α-SnS [No. 62], (100)-plane biaxial strain: +3%
functional: BLYP
remark: doubtful: it relaxed to a cell whose proportions differ from the given one's by over 8%
atomic volume: 32.6 Å^3/atom
measured: unstrained SnS (Pnma): volume 24.19 Å³/atom (diffraction)

Te₃SeO₈ [No. 6]
functional: HSE06+D3(BJ)
atomic volume: 14.7 Å^3/atom
measured: Te3SeO8 (P-1): volume 14.64 Å³/atom (diffraction)

rock salt GaTe [No. 225]
functional: HISS
atomic volume: 24.7 Å^3/atom
measured: GaTe (C2/m): volume 29.94 Å³/atom (diffraction)

K₂ScO₆Cl [No. 225]
functional: SCAN+rVV10
atomic volume: 11.0 Å^3/atom

ScPb₂TaO₆ [No. 38]
functional: PET-MAD-S 1.6+D3(BJ) (machine-learned potential)
atomic volume: 13.6 Å^3/atom

antiperovskite Sc3InN [Pm-3m], -2% uniaxial strain along [111]
functional: DFT (LDA)
atomic volume: 16.5 Å^3/atom
measured: unstrained Sc3InN (Pm-3m): volume 17.60 Å³/atom (diffraction)

HfMoS3Te [P3m1], at 4 GPa
functional: SCAN+rVV10
atomic volume: 19.5 Å^3/atom

La₃CuSnSe₇ [No. 173], ε_[112̄0] = -4.5%, uniaxial
functional: r2SCAN+rVV10
atomic volume: 26.0 Å^3/atom